DFT results

h-BN | evGW@r2SCAN | calculated minimum direct band gap 7.205 eV; vs experiment: BN (hexagonal (layered), P63/mmc): smallest direct gap 6.42 eV (film, 300 K, photocurrent excitation spectroscopy)